Q: What does r2SCAN+rVV10 give for GdBi17Te17Se18S (P1)?
A: The mean atomic volume is 31.5 A^3/atom.

Task: estimate the r2SCAN+rVV10 result for tetragonal lanthanum monosilicide (I4_1/amd, No. 141).
Answer: mean atomic volume 25.7 A^3/atom
Measurements on LaSi (Pnma) find a volume of 25.16 Å³/atom (diffraction).